DFT results

Within DFT-PBEsol, zinc-blende Si$_{0.5}$Ge$_{0.5}$ (F$\bar{4}$3m, #216) (+3.38% shear strain between [110] and [001]) (remark: without LO-TO splitting) is found to have a highest phonon wavenumber at q = 0 (without LO–TO splitting) of 412 cm-1. In experiments on Si0.5Ge0.5 (diamond-type random alloy, Fd-3m), the highest zone-centre phonon is 490 cm⁻¹ (film, 300 K, Raman scattering).

GeSSe (P3m1, #156) was studied in PBE+D3, where its minimum optical phonon frequency ω$_{min}$ at the Γ point (imaginary modes negative) equals 145.8 cm-1.

Within PET-MAD-S 1.6 (machine-learned potential), MoTi2CN2 (#156) is found to have a minimum optical phonon frequency ω$_{min}$ at the Γ point (imaginary modes negative) of 112.7 cm-1.

Within SevenNet-0+D3(BJ) (machine-learned potential), ordered Sn$_{0.5}$Si$_{0.5}$O$_2$ (R$\bar{3}$m, #166) (remark: without LO-TO splitting) is found to have a highest phonon wavenumber at q = 0 (without LO–TO splitting) of 1136 cm-1.

ordered Hf$_{0.5}$Zr$_{0.5}$NiSi$_2$ (Pm, #6) (-0.75% biaxial strain in the (001) plane) was studied in PET-OMat-S (machine-learned potential), where its atomic volume equals 14.3 Å^3/atom.

TiCrCSi (R3m) (-3% uniaxial strain along [0001]) was studied in DFT (r2SCAN), where its mean transverse strain ε$_{trans}$ equals 1.151 %.

Ti$_4$VCrC$_4$ (C2/m, #12) (-3.6% biaxial strain in the (001) plane) was studied in SevenNet-0 (machine-learned potential), where its atomic volume equals 10.8 Å^3/atom.

Within DFT-PBEsol, MnFeCo$_3$Ni$_3$ (P4mm, #99) is found to have a lattice parameter along the a axis of 3.483 angstrom, a unit-cell parameter c of 6.959 angstrom, a D$_{calc}$ of 9.118 g/cm3 and an avg. NN distance r$_{NN}$ of 2.446 angstrom.

Within PBE+D3(BJ), lithium aluminum disulfide (R3m, #160) (on the lattice of LiAlSe2) is found to have a minimum optical phonon frequency ω$_{min}$ at the Γ point (imaginary modes negative) of 100.0 cm-1.

Within CHGNet 0.3.0 (machine-learned potential), Y$_2$Fe$_2$O$_3$S$_3$ (P$\bar{4}$m2, #115) is found to have a minimum optical phonon frequency ω$_{min}$ at the Γ point (imaginary modes negative) of -132.9 cm-1.

Within DFT-PBE, α-manganese(II) telluride (-3% biaxial strain in the (0001) plane) is found to have a strain component in the direction normal to (0001) of 2.585 %.

ordered NbAs$_{0.25}$P$_{0.75}$ (Pmm2, #25) (-1% biaxial strain in the (001) plane) was studied in DFT (r2SCAN), where its DOS near E$_F$ (about ±0.2 eV) equals 0.135 states/eV per atom, its elastic strain energy equals 4.001 meV/atom and its average in-plane normal stress (+ tensile, − compressive) equals -3.787 GPa.

Within DFT-PBEsol, ilmenite CoMnO$_3$ (-1.6% biaxial strain in the (0001) plane) (remark: not the ground state) is found to have a net magnetic moment μ of 1.15 μB per atom. Experimentally, unstrained CoMnO3 (ilmenite, R-3) has a saturation moment per atom of 0.144 μB (extrapolated to 0 K and infinite field).

YScN$_2$ (P3m1, #156) was studied in hybrid DFT (HSE06), where its calculated band gap equals 0.93 eV.

Within vdW-DF-cx, Mg2AsBr (No. 160) (under an applied pressure of 4 GPa) is found to have a minimum optical phonon frequency ω$_{min}$ at the Γ point (imaginary modes negative) of 58.97 cm-1.

Within DFT-PBEsol, α-Zr (P63/mmc) (-1.2% biaxial strain in the (0001) plane) is found to have a minimum optical phonon frequency ω$_{min}$ at the Γ point (imaginary modes negative) of 63.82 cm-1.